formula & space group & method & result & lab value \\
\hline
anti-ThCr2Si2-type Er$_2$BiO$_2$ & - & DFT-PBEsol & calculated density 9.621 g/cc; ⟨d$_{NN}$⟩ 2.467 Å; unit-cell parameter a 3.783 Å; mean bond length between the Er site and its 4 nearest neighbours 2.191 Å & a = 3.846, c = 13.159 Å (295 K, powder X-ray diffraction) \\
Sr$_2$YScAg$_4$Zn$_2$ & C222, no. 21 & DFT-r2SCAN & calculated density 5.907 g/cc; ⟨d$_{NN}$⟩ 2.939 Å; unit-cell parameter a 6.070 Å; lattice parameter b 13.30 Å; unit cell dimension c 6.068 Å; mean bond length between the Ag site and its 5 nearest neighbours 2.866 Å & - \\
NaGaS$_2$ & P-3m1, no. 164 & DFT-r2SCAN & calculated density 3.525 g/cc; ⟨d$_{NN}$⟩ 2.570 Å; unit-cell parameter a 3.593 Å; unit cell dimension c 6.608 Å; mean bond length between the Ga site and its 6 nearest neighbours 2.478 Å & - \\
CdAs$_2$PbO$_6$ & R3, no. 146 & DFT-r2SCAN & calculated density 5.561 g/cc; ⟨d$_{NN}$⟩ 1.870 Å; unit-cell parameter a 5.908 Å; unit cell dimension c 16.76 Å; mean bond length between the As site and its 3 nearest neighbours 1.797 Å & - \\
WTi$_5$ & C2/m, no. 12 & DFT-r2SCAN & calculated density 6.935 g/cc; ⟨d$_{NN}$⟩ 2.655 Å; unit-cell parameter a 9.721 Å; lattice parameter b 4.530 Å; unit cell dimension c 5.605 Å; ∠(a, c) of the conventional cell 124.8 ° & - \\
MgCdZnS$_3$ & Imm2, no. 44 & DFT-r2SCAN & calculated density 3.678 g/cc; ⟨d$_{NN}$⟩ 2.415 Å; unit-cell parameter a 3.974 Å; lattice parameter b 3.979 Å; unit cell dimension c 17.03 Å; mean bond length between the S site and its 4 nearest neighbours 2.445 Å & - \\
ScSi (scandium monosilicide) & Pnma, no. 62 & DFT-r2SCAN & calculated density 3.358 g/cc; ⟨d$_{NN}$⟩ 2.590 Å; unit-cell parameter a 7.390 Å; lattice parameter b 3.663 Å; unit cell dimension c 5.337 Å; mean bond length between the Sc site and its 7 nearest neighbours 2.828 Å & ScSi (Cmcm): density 3.363 g/cm³ (X-ray) \\
Tl2ZnGeS4 & I-42m & DFT-r2SCAN & calculated density 5.834 g/cc; ⟨d$_{NN}$⟩ 2.478 Å; unit-cell parameter a 7.842 Å; unit cell dimension c 6.248 Å; mean bond length between the Zn site and its 4 nearest neighbours 2.386 Å & - \\
Mg$_2$ZnSSeTe & C2, no. 5 & DFT-HSE06 & calculated density 3.744 g/cc; ⟨d$_{NN}$⟩ 2.506 Å; unit-cell parameter a 5.976 Å; lattice parameter b 17.56 Å; unit cell dimension c 5.960 Å; ∠(a, c) of the conventional cell 90.11 ° & - \\
Ta$_3$C$_2$As & P6$_3$/mmc, no. 194 & DFT-r2SCAN & calculated density 13.62 g/cc; ⟨d$_{NN}$⟩ 2.288 Å; unit-cell parameter a 3.220 Å; unit cell dimension c 17.43 Å; average distance from the Ta site to the atoms in its nearest-neighbour shell 2.230 Å & - \\
Pb2HgSnSe4 & R-3m & DFT-HSE06 & calculated density 7.989 g/cc; ⟨d$_{NN}$⟩ 2.983 Å; unit-cell parameter a 4.273 Å; unit cell dimension c 41.39 Å; mean bond length between the Hg site and its 6 nearest neighbours 2.907 Å & - \\
Ag$_3$Au$_3$H$_4$F$_2$ & Cm, no. 8 & DFT-PBEsol & calculated density 9.976 g/cc; ⟨d$_{NN}$⟩ 1.806 Å; unit-cell parameter a 5.708 Å; lattice parameter b 10.34 Å; unit cell dimension c 5.693 Å; ∠(a, c) of the conventional cell 108.6 ° & - \\
Mo2AuC & R3m & DFT-r2SCAN & calculated density 12.03 g/cc; ⟨d$_{NN}$⟩ 2.294 Å; unit-cell parameter a 3.048 Å; unit cell dimension c 20.63 Å; mean bond length between the Mo site and its 3 nearest neighbours 2.098 Å & - \\
Ti$_6$Rh$_2$Mn$_3$Co & I4mm, no. 107 & DFT-PBEsol & calculated density 7.521 g/cc; ⟨d$_{NN}$⟩ 2.538 Å; unit-cell parameter a 4.198 Å; unit cell dimension c 17.96 Å; average distance d$_{avg}$ from Co to the 8 nearest atoms 2.554 Å; average distance d$_{avg}$ from Mn to the 8 nearest atoms 2.540 Å & - \\
RhAl$_3$ & Cmcm, no. 63 & DFT-r2SCAN & calculated density 5.286 g/cc; ⟨d$_{NN}$⟩ 2.611 Å; unit-cell parameter a 7.591 Å; lattice parameter b 8.029 Å; unit cell dimension c 3.790 Å; mean bond length between the Rh site and its 12 nearest neighbours 2.735 Å & - \\
CuMg$_2$As$_2$O$_8$ & P-1, no. 2 & DFT-r2SCAN & calculated density 4.169 g/cc; ⟨d$_{NN}$⟩ 1.748 Å; unit-cell parameter a 5.060 Å; lattice parameter b 5.334 Å; unit cell dimension c 6.620 Å; mean bond length between the Mg site and its 5 nearest neighbours 2.040 Å & - \\
Ga$_5$PN$_2$Sb$_2$ & R3m, no. 160 & DFT-r2SCAN & calculated density 5.509 g/cc; ⟨d$_{NN}$⟩ 2.186 Å; unit-cell parameter a 3.768 Å; unit cell dimension c 47.88 Å; mean bond length between the N site and its 4 nearest neighbours 2.150 Å & - \\
CuAu$_3$Sn$_4$Sb$_4$ & P-43m, no. 215 & DFT-r2SCAN & calculated density 8.813 g/cc; ⟨d$_{NN}$⟩ 2.871 Å; unit-cell parameter a 6.728 Å; average distance d$_{avg}$ from Au to the 8 nearest atoms 2.934 Å; average distance d$_{avg}$ from Cu to the 8 nearest atoms 2.853 Å & - \\
HgZn3Se4 & Amm2 & DFT-r2SCAN & calculated density 6.082 g/cc; ⟨d$_{NN}$⟩ 2.480 Å; unit-cell parameter a 4.084 Å; lattice parameter b 8.199 Å; unit cell dimension c 11.62 Å; mean bond length between the Se site and its 4 nearest neighbours 2.512 Å & - \\
NbRuSi & P-6m2, no. 187 & DFT-r2SCAN & calculated density 8.322 g/cc; ⟨d$_{NN}$⟩ 2.555 Å; unit-cell parameter a 4.192 Å; unit cell dimension c 2.912 Å; mean bond length between the Si site and its 3 nearest neighbours 2.420 Å & - \\
Al$_2$Ga$_3$Sb$_2$As$_3$ & Cm, no. 8 & DFT-r2SCAN & calculated density 4.829 g/cc; ⟨d$_{NN}$⟩ 2.495 Å; unit-cell parameter a 13.75 Å; lattice parameter b 4.148 Å; unit cell dimension c 10.14 Å; ∠(a, c) of the conventional cell 119.6 ° & - \\
Ir2Cu3Al3 & P-62m & DFT-r2SCAN & calculated density 9.888 g/cc; ⟨d$_{NN}$⟩ 2.503 Å; unit-cell parameter a 6.708 Å; unit cell dimension c 2.827 Å; mean bond length between the Ir site and its 11 nearest neighbours 2.624 Å & - \\
Ba$_2$AuAs & R-3m, no. 166 & DFT-r2SCAN & calculated density 5.983 g/cc; ⟨d$_{NN}$⟩ 3.313 Å; unit-cell parameter a 4.814 Å; unit cell dimension c 22.67 Å; mean bond length between the As site and its 6 nearest neighbours 3.263 Å & - \\
SnGeO$_2$ & P2$_1$, no. 4 & DFT-HSE06 & calculated density 5.664 g/cc; ⟨d$_{NN}$⟩ 1.975 Å; unit-cell parameter a 5.107 Å; lattice parameter b 5.014 Å; unit cell dimension c 5.119 Å; ∠(a, c) of the conventional cell 92.47 ° & - \\
Sn$_2$Si$_3$Ge$_3$ & Cm, no. 8 & DFT-r2SCAN & calculated density 4.579 g/cc; ⟨d$_{NN}$⟩ 2.462 Å; unit-cell parameter a 15.23 Å; lattice parameter b 4.088 Å; unit cell dimension c 7.094 Å; ∠(a, c) of the conventional cell 117.6 ° & - \\
MoP$_2$ (molybdenum diphosphide) & C2/m, no. 12 & DFT-r2SCAN & calculated density 5.969 g/cc; ⟨d$_{NN}$⟩ 2.391 Å; unit-cell parameter a 8.478 Å; lattice parameter b 3.170 Å; unit cell dimension c 7.491 Å; ∠(a, c) of the conventional cell 119.2 ° & c = 7.472 Å (X-ray diffraction, on the paper's own axes) \\
PtAlO2 & R-3m & DFT-r2SCAN & calculated density 10.17 g/cc; ⟨d$_{NN}$⟩ 1.930 Å; unit-cell parameter a 2.825 Å; unit cell dimension c 18.01 Å; mean bond length between the Pt site and its 2 nearest neighbours 2.042 Å & - \\
AlAsO4 & Fd-3m & DFT-HSE06 & calculated density 4.410 g/cc; ⟨d$_{NN}$⟩ 1.687 Å; unit-cell parameter a 7.935 Å; average distance d$_{avg}$ from As to the 4 nearest atoms 1.671 Å & AlAsO4 (trigonal, P3121): density 3.25 g/cm³ (298 K) \\
Hf$_2$Al & P6$_3$/mmc, no. 194 & DFT-r2SCAN & calculated density 10.78 g/cc; ⟨d$_{NN}$⟩ 2.836 Å; unit-cell parameter a 4.818 Å; unit cell dimension c 5.887 Å; average distance from the Hf site to the atoms in its nearest-neighbour shell 3.071 Å & Hf2Al (I4/mcm): density 10.283 g/cm³ (X-ray) \\
MnCu$_2$Al$_3$ & Cmmm, no. 65 & DFT-r2SCAN & calculated density 5.567 g/cc; ⟨d$_{NN}$⟩ 2.578 Å; unit-cell parameter a 3.973 Å; lattice parameter b 12.01 Å; unit cell dimension c 3.287 Å; mean bond length between the Cu site and its 12 nearest neighbours 2.663 Å & - \\
HgZnPb2Bi4 & I-4 & DFT-r2SCAN & calculated density 8.277 g/cc; ⟨d$_{NN}$⟩ 2.826 Å; unit-cell parameter a 6.700 Å; unit cell dimension c 13.55 Å; mean bond length between the Pb site and its 4 nearest neighbours 3.020 Å & - \\
CsInCl$_2$ & C2/c, no. 15 & DFT-r2SCAN & calculated density 3.566 g/cc; ⟨d$_{NN}$⟩ 2.921 Å; unit-cell parameter a 10.06 Å; lattice parameter b 9.237 Å; unit cell dimension c 7.714 Å; ∠(a, c) of the conventional cell 124.1 ° & - \\